First-principles data

Calculations on the (010) surface of Sb4Se3Te3 (Immm) (9.1 Å film) with SevenNet-l3i5 (machine-learned potential) yield a surface energy of 0.1 J/m².

Calculations on ruthenia (Pa-3) with DFT (PBEsol) yield a lattice constant a of 4.817 Å. Experimentally, it has a = 4.859 Å (time-of-flight neutron powder diffraction).

Calculations on the (11-20) surface of MgHgZn2Te4 (P3m1) (11.0 Å film) with DFT (r2SCAN) yield a theoretical smallest direct gap of 1.747 eV.

With hybrid DFT (HSE06), we obtain for the (110) surface of BaSr4Ca8 (C2/m) (10.3 Å film) a work function of 2.7 eV.

Calculations on a neutral lead monovacancy (V_Pb) (site 2 of 3) in Mg1 Pb3 S3 Se1 (R3m) (relative to the pure elements, supercell of 32 atoms) with MACE-MPA-0 (machine-learned potential) yield a formation energy of 1.4 eV.

With r2SCAN+D3(BJ), we obtain for a neutral beryllium monovacancy (V_Be) in Be1 S2 Zn1 (Pna2_1) (32-atom host supercell) (remark: doubtful: the moment doesn't fit the electron count, so bands are partly filled on this k-mesh) a theoretical widest gap near the Fermi level of 3.748 eV and a theoretical gap between filled and empty levels of 0.000 eV.

With DFT (r2SCAN), we obtain for a (010) slab of Al2 Fe1 Li1 O6 (C2/m) (8.4 Å thick layer) (remark: not the ground state) an ionization potential of 6.7 eV.

With DFT (PBEsol), we obtain for a (101) slab of Ga1 Hf4 Zn1 (P4/mcc) (6.1 Å thick layer) a density of states within about 0.2 eV of the Fermi level of 1.023 states/eV per atom.

Calculations on V substituting for Ta (4-fold site) in Ta2W2S7Te (P1) (1 in 4) with r2SCAN+D3(BJ) yield a density of states within about 0.4 eV of the Fermi level of 0.386 states/eV per atom, a spin polarisation near the Fermi level of -10.60 %, a net spin moment of the cell of 1.941 μB and a largest spin moment on one atom of 1.116 μB.

With DFT (PBEsol), we obtain for a (001) slab of Al2 Cu1 Pd6 (Fmmm) (12.1 Å thick layer) a theoretical band gap of 0.0 eV.

With DFT (r2SCAN), we obtain for a neutral antimony antisite on the arsenic site (Sb_As) (site 3 of 3) in As3 Ga7 P3 Sb1 (Cm) (42-atom host supercell) a theoretical widest gap near the Fermi level of 0.233 eV and a theoretical gap between filled and empty levels of 0.233 eV.

With r2SCAN+SOC, we obtain for the (11-20) surface of MgSc4AgZn2 (R-3m) (9.6 Å film) a density of states within about 0.2 eV of the Fermi level of 0.987 states/eV per atom.